Simulation summary

ZnGeN2 (R-3m, rhombohedral), -3.6% equibiaxial strain in (0001), other strain components zero by PBEsol -> lowest q = 0 optical phonon frequency ν_opt (minus sign if imaginary) 122.6 1/cm
zinc-blende BeTe by LDA -> V/N 21.5 Å³/atom
hexagonal diamond Si (P6_3/mmc, hexagonal), at a pressure of 2 GPa by PBEsol -> cell parameter a 3.800 Å, cell parameter along the c axis 6.283 Å, crystal density 2.374 g/cm3, ⟨dNN⟩ 2.333 Å, min. Si–1NN distance 2.333 Å, largest Si–ligand distance in the first coordination shell 2.349 Å [experiment: Si (Si(IV), hexagonal hP4, P63/mmc) at ambient pressure: a = 3.8, c = 6.28 Å (293 K, metastable phase); Si (cubic, Fd-3m) at ambient pressure: density = 2.33 g/cm³ (298 K)]
4H-Ag, at a pressure of 7.5 GPa by PBEsol -> ρλ figure of merit for basal-plane transport 8.184 10⁻¹⁶ Ω m², product of resistivity and electron mean free path along the c direction 8.481 10⁻¹⁶ Ω m²
wurtzite BP (P63mc), at 4 GPa by HSE06@PBE -> calculated Eg 1.56 eV [experiment: BP (adamantine, F-43m) at ambient pressure: band gap = 2.0 eV (300 K)]
Ru2RhNi (P3m1, trigonal) by PBEsol -> intrinsic resistivity at 300 K 12.0 μΩ·cm
ScNiBi (F-43m), on the lattice of YNiBi by PBEsol -> ⟨dNN⟩ 2.767 Å, mean distance between the scandium site and the 4 closest atoms 2.767 Å
HfSiC2 (R3m, rhombohedral) by GLLB-SC (remark: doubtful) -> CBM effective mass 0.52 m0
Nb2AsP (P-6m2) by r2SCAN -> lowest q = 0 optical phonon frequency ν_opt (minus sign if imaginary) 206.0 1/cm
SrZn2N2 (P-3m1, trigonal) by PET-OMAD-S (machine-learned potential) -> V/N 13.2 Å³/atom
Pb2CdTe3 (P-3m1, trigonal) by r2SCAN -> CBM effective mass 0.18 m0
CsK2Bi (Fm-3m, cubic), with the lattice vectors of CsK2Sb by r2SCAN -> ⟨dNN⟩ 3.744 Å, mean distance between the bismuth site and the 8 closest atoms 3.744 Å
zinc-blende CdTe, +2.25% isotropic strain within the (111) plane by Stillinger-Weber (force field) -> V/N 35.5 Å³/atom [experiment: unstrained CdTe (F-43m): volume = 34.01 Å³/atom (diffraction)]
B19 WIr (Pmma, orthorhombic) by PBE -> V/N 15.1 Å³/atom [experiment: volume = 14.78 Å³/atom (diffraction)]
CaCu5-type YCu5 (P6/mmm) by LDA -> V/N 13.7 Å³/atom [experiment: volume = 14.76 Å³/atom (diffraction)]
Zr2ScB6 (R-3m) by PBEsol -> DOS within ~0.4 eV of EF 0.182 states/eV per atom, Hill shear modulus 233.4 GPa, Young's modulus E in the Hill approximation 525.8 GPa, frequency of the highest optical mode at Γ in the computed cell 794.4 1/cm, formation energy referenced to the P6/mmm phases of ZrB2 and ScB2 -9.920 meV per atom, polycrystalline Poisson's ratio ν (Hill average) 0.126